KSi₂P₃ (C2/c, monoclinic)
functional: rev-vdW-DF2
cell volume per atom: 22.5 Å^3/atom
lab value: volume 22.44 Å³/atom (296 K, diffraction)